First-principles data

Calculations on WMo5 (space group C2/m, no. 12) with r²SCAN yield a cell parameter a of 9.457 Å, a cell length b of 4.461 Å, a c lattice constant of 5.467 Å, a crystallographic density D_x of 11.71 g cm⁻³, an average nearest-neighbor distance ⟨d_NN⟩ of 2.728 Å and an angle β between the conventional lattice vectors a and c of 125.3 deg.

Calculations on LaAl2Si2 (space group P-3m1, no. 164) (+2% biaxial strain parallel to (0001)) with r²SCAN yield a cell parameter a of 4.310 Å, a c lattice constant of 6.936 Å, a crystallographic density D_x of 3.705 g cm⁻³, an average nearest-neighbor distance ⟨d_NN⟩ of 2.641 Å, a shortest Si–neighbor distance in the first coordination shell of 2.517 Å and a longest Si bond length in the first coordination shell of 2.562 Å.

With r2SCAN+D3(BJ), we obtain for V2MoTe6 (space group C2/m, no. 12) (-0.75% axial strain in the [010] direction) a cell parameter a of 17.19 Å, a cell length b of 3.524 Å, a c lattice constant of 8.001 Å, a crystallographic density D_x of 7.132 g cm⁻³, an average nearest-neighbor distance ⟨d_NN⟩ of 2.621 Å and a shortest Te–neighbor distance in the first coordination shell of 2.542 Å.

Calculations on CaPtN (space group P42/mmc) (+1.5% biaxial strain in the (110) plane) with r²SCAN yield a cell parameter a of 3.782 Å, a c lattice constant of 7.158 Å, a crystallographic density D_x of 8.087 g cm⁻³, an average nearest-neighbor distance ⟨d_NN⟩ of 2.128 Å, a shortest N–neighbor distance in the first coordination shell of 1.891 Å and a longest N bond length in the first coordination shell of 1.891 Å.

Calculations on Ba3SiO5 (space group I4/mcm, no. 140) with r²SCAN yield a cell parameter a of 7.298 Å, a c lattice constant of 11.27 Å, a crystallographic density D_x of 5.752 g cm⁻³ and an average nearest-neighbor distance ⟨d_NN⟩ of 2.116 Å. In experiments on Ba3SiO5 (I4/mcm), a = 7.302, c = 11.218 Å (diffraction).

Calculations on YCu4Al2 (space group I4/mmm) with r²SCAN yield a cell parameter a of 6.354 Å, a c lattice constant of 5.105 Å, a crystallographic density D_x of 6.397 g cm⁻³ and an average nearest-neighbor distance ⟨d_NN⟩ of 2.508 Å.

With r²SCAN, we obtain for CsNa5Bi2 (space group P3m1, no. 156) a cell parameter a of 5.467 Å, a c lattice constant of 11.56 Å, a crystallographic density D_x of 3.694 g cm⁻³ and an average nearest-neighbor distance ⟨d_NN⟩ of 3.256 Å.

Calculations on B2 RhIn with r²SCAN yield a cell parameter a of 3.204 Å, a crystallographic density D_x of 10.99 g cm⁻³ and an average nearest-neighbor distance ⟨d_NN⟩ of 2.775 Å. In experiments on it, a = 3.2 Å (CsCl type (B2)).

Calculations on SnSi4Ge2C (space group Cm, no. 8) (-4.5% biaxial strain parallel to (001)) with r²SCAN yield a cell parameter a of 11.89 Å, a cell length b of 3.570 Å, a c lattice constant of 6.926 Å, a crystallographic density D_x of 4.435 g cm⁻³, an average nearest-neighbor distance ⟨d_NN⟩ of 2.156 Å and a shortest Sn–neighbor distance in the first coordination shell of 2.524 Å.

Calculations on BaAs3 (space group C2/m) with r²SCAN yield a cell parameter a of 10.22 Å, a cell length b of 7.838 Å, a c lattice constant of 6.101 Å, a crystallographic density D_x of 5.358 g cm⁻³, an average nearest-neighbor distance ⟨d_NN⟩ of 2.659 Å and an angle β between the conventional lattice vectors a and c of 113.3 deg. In experiments on BaAs3 (C2/m), a = 10.162 Å (quoted crystal data, on the paper's own axes).

Calculations on BeO (space group Pm-3n) (at 15 GPa) with r²SCAN yield a cell parameter a of 4.535 Å, a crystallographic density D_x of 2.671 g cm⁻³, an average nearest-neighbor distance ⟨d_NN⟩ of 1.604 Å, a shortest O–neighbor distance in the first coordination shell of 1.604 Å, a longest O bond length in the first coordination shell of 1.604 Å and a volume change of -7.138 %. As measured, BeO (P63mc) at ambient pressure has a density of 3000 kg/m³ (300 K).

With r²SCAN, we obtain for Fr2NaGaCl5F (space group I4mm, no. 107) a cell parameter a of 7.448 Å, a c lattice constant of 9.700 Å, a crystallographic density D_x of 4.536 g cm⁻³, an average nearest-neighbor distance ⟨d_NN⟩ of 2.527 Å, a shortest Na–neighbor distance in the first coordination shell of 2.373 Å and a longest Na bond length in the first coordination shell of 2.373 Å.

With HSE, we obtain for In3AlPAs3 (space group R3m, no. 160) a cell parameter a of 4.205 Å, a c lattice constant of 41.26 Å, a crystallographic density D_x of 4.945 g cm⁻³, an average nearest-neighbor distance ⟨d_NN⟩ of 2.541 Å, a shortest In–neighbor distance in the first coordination shell of 2.552 Å and a longest In bond length in the first coordination shell of 2.650 Å.

With r²SCAN, we obtain for Ca3Mg (space group Pm-3m, no. 221) a cell parameter a of 5.283 Å, a crystallographic density D_x of 1.627 g cm⁻³ and an average nearest-neighbor distance ⟨d_NN⟩ of 3.736 Å.

Calculations on Ba2ZnNAs (space group P21/m, no. 11) with r²SCAN yield a cell parameter a of 7.157 Å, a cell length b of 4.190 Å, a c lattice constant of 9.199 Å, a crystallographic density D_x of 5.447 g cm⁻³, an average nearest-neighbor distance ⟨d_NN⟩ of 2.356 Å and an angle β between the conventional lattice vectors a and c of 108.5 deg.

With r²SCAN, we obtain for Hf2PtNi (space group Amm2, no. 38) a cell parameter a of 4.154 Å, a cell length b of 3.333 Å, a c lattice constant of 10.08 Å, a crystallographic density D_x of 14.53 g cm⁻³ and an average nearest-neighbor distance ⟨d_NN⟩ of 2.689 Å.

Calculations on MgB2SeS3 (space group Cm, no. 8) (+2.25% biaxial strain parallel to (100)) with HSE yield a cell parameter a of 9.835 Å, a cell length b of 5.383 Å, a c lattice constant of 7.014 Å, a crystallographic density D_x of 2.765 g cm⁻³, an average nearest-neighbor distance ⟨d_NN⟩ of 2.039 Å and a shortest Mg–neighbor distance in the first coordination shell of 2.534 Å.

With r²SCAN, we obtain for CdHg3Te4 (space group R3m) a cell parameter a of 4.649 Å, a c lattice constant of 45.46 Å, a crystallographic density D_x of 7.170 g cm⁻³, an average nearest-neighbor distance ⟨d_NN⟩ of 2.843 Å, a shortest Cd–neighbor distance in the first coordination shell of 2.840 Å and a longest Cd bond length in the first coordination shell of 2.842 Å.

With HSE, we obtain for 27R-SiC (space group R3m) (-3% uniaxial strain along [1-100]) a cell parameter a of 3.010 Å, a c lattice constant of 68.02 Å, a crystallographic density D_x of 3.307 g cm⁻³, an average nearest-neighbor distance ⟨d_NN⟩ of 1.853 Å, a shortest Si–neighbor distance in the first coordination shell of 1.852 Å and a longest Si bond length in the first coordination shell of 1.888 Å. Experimentally, unstrained SiC (27R, R3m) has a = 3.073, c = 67.86 Å and a density of 3.21 g/cm³.

With r2SCAN+D3(BJ), we obtain for GeBiSe3 (space group R-3) a cell parameter a of 6.868 Å, a c lattice constant of 20.43 Å, a crystallographic density D_x of 6.191 g cm⁻³, an average nearest-neighbor distance ⟨d_NN⟩ of 2.490 Å and an average distance between Bi and its 6 nearest neighbours of 2.975 Å.

Calculations on CuCd2InSe4 (space group Cm, no. 8) with r²SCAN yield a cell parameter a of 15.67 Å, a cell length b of 4.220 Å, a c lattice constant of 7.290 Å, a crystallographic density D_x of 5.596 g cm⁻³, an average nearest-neighbor distance ⟨d_NN⟩ of 2.529 Å and an angle β between the conventional lattice vectors a and c of 117.7 deg.

Calculations on CuAu-ordered CuInS2 (space group P-4m2, no. 115) with HSE yield a cell parameter a of 3.949 Å, a c lattice constant of 5.523 Å, a crystallographic density D_x of 4.676 g cm⁻³, an average nearest-neighbor distance ⟨d_NN⟩ of 2.377 Å, a shortest In–neighbor distance in the first coordination shell of 2.479 Å and a longest In bond length in the first coordination shell of 2.479 Å. Experiment gives it a = 3.932, c = 5.498 Å (single crystal, single-crystal X-ray diffraction). Experiment gives CuInS2 (chalcopyrite, I-42d) a density of 4.75 g/cm³.

With HSE, we obtain for wurtzite InP (-2.4% axial strain in the [11-20] direction) a cell parameter a of 4.169 Å, a c lattice constant of 6.861 Å, a crystallographic density D_x of 4.768 g cm⁻³, an average nearest-neighbor distance ⟨d_NN⟩ of 2.538 Å, a shortest In–neighbor distance in the first coordination shell of 2.538 Å and a longest In bond length in the first coordination shell of 2.558 Å. When InP (P63mc) is measured, a = 4.142, c = 6.801 Å (nanostructure, X-ray diffraction). When unstrained InP (F-43m) is measured, the density is 4.79 g/cm³ (300 K).

With r2SCAN+D3(BJ), we obtain for CH5NO2 (space group Pc, no. 7) (at a pressure of 4 GPa) a cell parameter a of 3.299 Å, a cell length b of 4.475 Å, a c lattice constant of 8.764 Å, a crystallographic density D_x of 1.619 g cm⁻³, an average nearest-neighbor distance ⟨d_NN⟩ of 1.097 Å and a shortest C–neighbor distance in the first coordination shell of 1.104 Å. Experimentally, CH5NO2 (Pc) has a = 3.775, b = 4.674, c = 9.095 Å (single crystal, 200 K, single-crystal X-ray diffraction, on the paper's own axes).